{"formula": "KSrCO3F", "sg": "P-6m2", "xc": "DFT (r2SCAN)", "remark": "without LO-TO splitting", "highest zone-center phonon frequency [cm-1]": 1442}
{"formula": "cubic perovskite BaMoO3", "case": "+3% biaxial strain in the (110) plane, other dimensions held", "xc": "DFT-PBEsol", "remark": "without LO-TO splitting", "highest zone-center phonon frequency [cm-1]": 492}
{"formula": "In6GaN2As5", "sg": "R3m", "xc": "PET-MAD-S 1.6 (machine-learned potential)", "remark": "without LO-TO splitting", "highest zone-center phonon frequency [cm-1]": 529}
{"formula": "SiO2", "sg": "P6422", "case": "+0.8% biaxial strain in the (0001) plane", "xc": "DFT-PBEsol", "remark": "without LO-TO splitting", "highest zone-center phonon frequency [cm-1]": 1172, "measured": "unstrained SiO2 (P42/mnm): highest zone-centre phonon = 966.2 cm⁻¹ (Raman)"}
{"formula": "Ga4PSb3", "sg": "P-4m2", "case": "on the lattice of In4PSb3", "xc": "DFT-PBEsol", "remark": "without LO-TO splitting", "highest zone-center phonon frequency [cm-1]": 244}
{"formula": "cubic ReO3", "sg": "Pm-3m", "xc": "DFT-PBEsol", "remark": "without LO-TO splitting", "highest zone-center phonon frequency [cm-1]": 719}
{"formula": "HfPtSi2", "sg": "Pmmm", "xc": "DFT-PBEsol", "remark": "without LO-TO splitting", "highest zone-center phonon frequency [cm-1]": 336}
{"formula": "Ag2CoAl", "sg": "P4/mmm", "case": "at 6 GPa", "xc": "DFT-PBEsol", "remark": "without LO-TO splitting", "highest zone-center phonon frequency [cm-1]": 295}
{"formula": "In8P3As5", "sg": "R3m", "xc": "PET-MAD-S 1.6+D3(BJ) (machine-learned potential)", "remark": "without LO-TO splitting", "highest zone-center phonon frequency [cm-1]": 327}
{"formula": "Al4Te2SeS", "sg": "Pm", "xc": "PBE+D3(BJ)", "remark": "without LO-TO splitting", "highest zone-center phonon frequency [cm-1]": 454}
{"formula": "ScInN2", "sg": "P4/mmm", "case": "+3.6% uniaxial strain along [110]", "xc": "DFT (LDA)", "remark": "without LO-TO splitting", "highest zone-center phonon frequency [cm-1]": 540}
{"formula": "Ga2TeSe", "sg": "P63mc", "xc": "DFT (LDA)", "remark": "without LO-TO splitting", "highest zone-center phonon frequency [cm-1]": 301}
{"formula": "IrCo2NiCu4", "sg": "P4/mmm", "xc": "PET-OMat-S (machine-learned potential)", "remark": "without LO-TO splitting", "highest zone-center phonon frequency [cm-1]": 263}
{"formula": "CrB-type ScSi", "xc": "SevenNet-0 (machine-learned potential)", "remark": "without LO-TO splitting", "highest zone-center phonon frequency [cm-1]": 350}
{"formula": "Tl5Cl4I", "sg": "P4/mmm", "xc": "PET-OMAD-S (machine-learned potential)", "remark": "without LO-TO splitting", "highest zone-center phonon frequency [cm-1]": 170}
{"formula": "HfSSe", "sg": "P2/m", "case": "+0.75% biaxial strain in the (100) plane", "xc": "PET-OMat-S+D3(BJ) (machine-learned potential)", "remark": "without LO-TO splitting", "highest zone-center phonon frequency [cm-1]": 312}